| crystal | symmetry | case | method | volume per atom [Å3/atom] | experiment |
|---|---|---|---|---|---|
| B2 MnZn | Pm-3m | - | PBE | 14 | volume = 14.47 Å³/atom (diffraction) |
| ordered Hf0.5Ti0.5O2 | Pmn21 | pressurized to 4 GPa | PET-MAD-S 1.6 (machine-learned potential) | 11 | - |
| MoP | P-6m2 | +1.2% uniaxial strain along [11-20] | PET-OMat-S (machine-learned potential) | 15 | unstrained MoP (P-6m2): volume = 14.35 Å³/atom (diffraction) |
| ordered SnS0.5Se0.5 | P4/mmm | - | revPBE | 27 | - |
| HfZr2TiO8 | I-42m | under uniaxial strain of +0.5% in the [110] direction | r2SCAN | 11 | - |
| hcp Re | P63/mmc | at 5 GPa | PBE | 15 | Re (P63/mmc) at ambient pressure: volume = 14.71 Å³/atom (diffraction) |
| TiO2-II | Pbcn | +1% uniaxial strain along [001] | Buckingham (force field) | 10 | unstrained TiO2 (P42/mnm): volume = 10.41 Å³/atom (diffraction) |
| Mg4CrZn9 | C2/m | - | PBE | 17 | - |